Experimentally, unstrained LiNbO3 (R3c) has a volume of 10.63 Å³/atom (293 K, diffraction). PBE gives trigonal lithium niobate (-1% uniaxial strain along [11-20]) a volume of 10.8 Å³/atom.
PBE predicts that Hf2ZrRuN4 (space group Pmmm) (+1.6% biaxial strain in the (001) plane) has a volume of 11.6 Å³/atom.